Simulation summary

cubic perovskite SrTiO₃, pressurized to 7.5 GPa by rigid-ion Morse (force field) => mean atomic volume 11.6 A^3/atom [experiment: SrTiO3 (Pm-3m) at ambient pressure: volume = 11.91 Å³/atom (diffraction)]
TaNbWC3 (P3m1), -1.5% uniaxial strain along [0001] by r2SCAN meta-GGA => a-axis length 3.153 Å, c lattice constant 7.563 Å, density 12.59 g cm⁻³, average nearest-neighbor distance 2.204 Å, distance from tungsten to the closest atom in its first coordination shell 2.180 Å, d_max from W to its first coordination shell 2.200 Å
In₂GaAs₃ (#44) by DFT (PBE) => density 5.261 g cm⁻³, average nearest-neighbor distance 2.556 Å, a-axis length 4.269 Å, cell parameter along the b axis 12.81 Å, c lattice constant 6.050 Å, average of the 4 shortest interatomic distances from the As site 2.618 Å
NaMoO₃ (#167) by DFT (PBEsol) => mean atomic volume 11.4 A^3/atom